When unstrained HgCdC4N4S4 (I-4) is measured, the band gap is 3.27 eV. We ran HSE06 on HgCdC4N4S4 (space group I-4) (+3% uniaxial strain along [100], other dimensions held) and found that its calculated smallest direct gap is 3.738 eV.

When SrAg6F8 (space group R-3) is calculated with RS-DDH, the calculated smallest direct gap is 3.463 eV.